Calculated properties

tetragonal Au2Hf3 (P42/mnm, no. 136) by DFT-PBE -> total magnetic moment per atom 0.0 Bohr magnetons per atom
tetragonal As2CuTm (P4/nmm, no. 129) by DFT-PBE -> volume per atom 18 Å^3/atom; vs experimental value: volume 18.15 Å³/atom (295 K, diffraction)
tetragonal Al2HgTe4 (I-42m, no. 121) by r2SCAN+rVV10 -> theoretical density 5.70 g/cm^3, energy above the convex hull of competing phases 12 meV atom⁻¹, atomisation energy per atom 3.05 eV atom⁻¹; vs experimental value: Al2HgTe4 (defect chalcopyrite, I-4): density 5.81 g/cm³ (structure assignment marked uncertain)
Fe4Co3Ge (R-3m) by DFT-PBE -> theoretical density 8.41 g/cm^3, energy above the convex hull of competing phases 16 meV atom⁻¹, atomisation energy per atom 4.90 eV atom⁻¹, total DOS at the Fermi energy 0.41 per eV per atom